Simulation summary

LDA gives SnGeSe4 in P2/m, no. 10 (remark: doubtful: it includes the strain energy of another functional's geometry) an E_form of -0.2 eV/atom. GGA-PBEsol gives CrAlB3 in Cm an E_form of -0.1 eV/atom. GGA-PBE predicts that Sr4Se3S in Pm-3m, no. 221 has an E_form of -2.1 eV/atom. LDA predicts that Zr2W4NbHfSi8 in Pm, no. 6 (remark: doubtful: it includes the strain energy of another functional's geometry) has an E_form of -0.4 eV/atom. MACE-MPA-0 (machine-learned potential) predicts that Mg2SiGeO6 in Cm, no. 8 has an E_form of -2.4 eV/atom. r²SCAN predicts that a 2D form of In6Te3Se2S has an E_form of -0.6 eV/atom. LDA gives Ge4SSe3 in Pm, no. 6 (remark: doubtful: it includes the strain energy of another functional's geometry) an E_form of -0.2 eV/atom. PET-OMat-S (machine-learned potential) predicts that Pb5S4Se in Immm, no. 71 has an E_form of -0.6 eV/atom. GGA-PBE predicts that LaYTaNbO8 in P2 has an E_form of -3.2 eV/atom. GGA-PBE gives PbSi2Ge3 in Pmn21 an E_form of 0.2 eV/atom. GGA-PBE gives NiAs-type CrSb in P63/mmc (remark: doubtful: it includes the strain energy of another functional's geometry) an E_form of 0.1 eV/atom. When it is measured, the formation enthalpy is -5.999 kJ/mol (powder, 298 K, high-temperature direct synthesis calorimetry). PW91 gives ZnCd3Se4 in Pc, no. 7 (remark: doubtful: it includes the strain energy of another functional's geometry) an E_form of -0.6 eV/atom. r2SCAN+rVV10 predicts that InScGe2Sb2Te8 in R3m, no. 160 (remark: doubtful: it includes the strain energy of another functional's geometry) has an E_form of -0.4 eV/atom. r²SCAN gives Na3TlTe3 in Pm-3m an E_form of -0.6 eV/atom. SevenNet-0 (machine-learned potential) predicts that RuFe2Ni in P4/mmm has an E_form of 0.0 eV/atom. GGA-PBEsol gives FeMoB in P-62m, no. 189 an E_form of -0.4 eV/atom. MACE-MPA-0 (machine-learned potential) predicts that CdMgS2O8 in Amm2, no. 38 has an E_form of -1.8 eV/atom. LDA gives Ni2LaP2 in I4/mmm, no. 139 (remark: doubtful: it includes the strain energy of another functional's geometry) an E_form of -1.0 eV/atom. optB88-vdW gives Sn6CuAu5 in R-3, no. 148 (remark: doubtful: it includes the strain energy of another functional's geometry) an E_form of -0.2 eV/atom. PBE+D3 predicts that InAlS3 in R-3 (remark: doubtful: it includes the strain energy of another functional's geometry) has an E_form of -0.9 eV/atom. GGA-PBE gives AlGa3Sb4 in Cm, no. 8 an E_form of -0.2 eV/atom. SCAN gives Ga2In3P2As3 in R3m, no. 160 (remark: doubtful: it includes the strain energy of another functional's geometry) an E_form of -0.3 eV/atom. BLYP gives WVTaSi6 in I4mm, no. 107 (remark: doubtful: it includes the strain energy of another functional's geometry) an E_form of 0.0 eV/atom. r²SCAN gives a 2D form of W4Te3Se5 (remark: doubtful: it includes the strain energy of another functional's geometry) an E_form of -0.4 eV/atom. GGA-PBE gives LaB12 in Fm-3m an E_form of -0.2 eV/atom. PBE+D3(BJ) gives a sheet of WTeSe in Pm (1 layer) an E_form of -0.1 eV/atom. r²SCAN gives Mo3WTe6S2 in Pm, no. 6 (remark: doubtful: it includes the strain energy of another functional's geometry) an E_form of -0.4 eV/atom. SevenNet-l3i5 (machine-learned potential) gives NiCoSi4 in R-3m, no. 166 an E_form of -0.5 eV/atom. LDA gives GaInN2 in P3m1, no. 156 an E_form of -0.4 eV/atom. r2SCAN+D3(BJ)-ATM predicts that SnGe3 in R3m, no. 160 (remark: doubtful: it includes the strain energy of another functional's geometry) has an E_form of 0.1 eV/atom. PET-OMat-S (machine-learned potential) gives Fe6Mn in C2/m, no. 12 an E_form of 0.0 eV/atom. GGA-PBEsol gives scheelite-type yttrium vanadate in I4_1/a, no. 88 (remark: doubtful: it includes the strain energy of another functional's geometry) an E_form of -3.0 eV/atom.